First-principles data

r2SCAN, of the electrons alone run on SiAsCl [#31] finished: birefringence = 0.463, optical index n = 2.450
r2SCAN run on stannite-type CuMn2InSe4 [I-42m] finished: maximum local magnetic moment = 4.23 μB, saturation magnetic polarisation J_s = 0.00 T, energy change from FM to the most stable non-FM ordering = -83 meV per magnetic atom
r2SCAN+rVV10 run on ordered K0.5Na0.5TlTe2 [#97] finished: computed energy band gap = 0.00 eV
r2SCAN run on germanium monosulfide (GeS) [#198] finished: electronic part of the relative permittivity (ε_el) = 9.43; vs lab value: GeS (Pnma): electronic permittivity 14.8 (along c)
r2SCAN run on NaCa4Nb3S12 [#14] finished: mass density = 2.56 g/cm3, cohesive energy per atom = 4.81 eV/atom
HSE06 run on ordered LiBa0.5Sr0.5N [#164] finished: computed energy band gap = 1.65 eV
phonons alone in PBEsol, at 300 K run on delta-Pd2Al3 finished: electronic mean free path ℓ at T = 300 K = 24.3 nm
Boltzmann equation in r2SCAN run on SrAlO(BO3) [Pccn], temperature: 300 finished: BTE-calculated mean phonon thermal conductivity κ_ph at 300 K using the r²SCAN functional = 2.47 W/(m K), lowest directional κ_L at 300 K (r2SCAN) = 1.38 W/(m K), r2SCAN anisotropy ratio (max/min) of the lattice thermal conductivity κ_L at 300 K = 2.5, mean phonon Γ/ω (r2SCAN, 300 K) = 2.8 %, wave-like tunneling fraction of the lattice thermal conductivity at 300 K from the Boltzmann transport equation with r2SCAN = 18 %
r2SCAN with independent particles and HSE06's gap run on ordered Cs1.5NaLi0.5Sb [#194], gap: HSE06, wavelength: 589, thickness: 50 finished: difference in optical absorption threshold between polarizations = 0.22 eV, absorption coefficient at 589 nm = 11.39 per μm, maximum theoretical power conversion efficiency (PCE) of a solar absorber layer 50 nm thick = 12.6 %, ε_∞ (IPA) = 6.34
PBE run on Ce2BeSi3 [P-6m2] finished: magnetic moment = 0.00 μB per atom
r2SCAN run on CaCu2Si2 [#139] finished: volume = 16.1 Å^3/atom; vs lab value: volume 16.32 Å³/atom (diffraction)
r2SCAN run on lithium zinc germanate (Li2ZnGeO4) [#119] finished: electron density-of-states effective mass = 0.41 m0, electron effective mass in the lightest direction = 0.39 m0, electron effective mass in the heaviest direction = 0.48 m0, interband spacing to the next-higher band at the electron band edge = 3.37 eV, m*_DOS,h = 4.96 m0, hole effective mass in the lightest direction = 1.32 m0
r2SCAN+rVV10 run on Nb3TeI7 [#156] finished: mass density = 6.07 g/cm3, signed distance to the hull of all other phases (positive above) = -40 meV per atom, cohesive energy per atom = 3.67 eV/atom
r2SCAN run on NaAs [#14] finished: computed energy band gap = 0.90 eV
PBEsol with the coupling to phonons run on PtSbSe [P213] finished: linear specific heat coefficient = 4.37 mJ/(mol K²)
HSE06 run on chalcopyrite copper indium telluride finished: magnetic moment = 0.00 μB per atom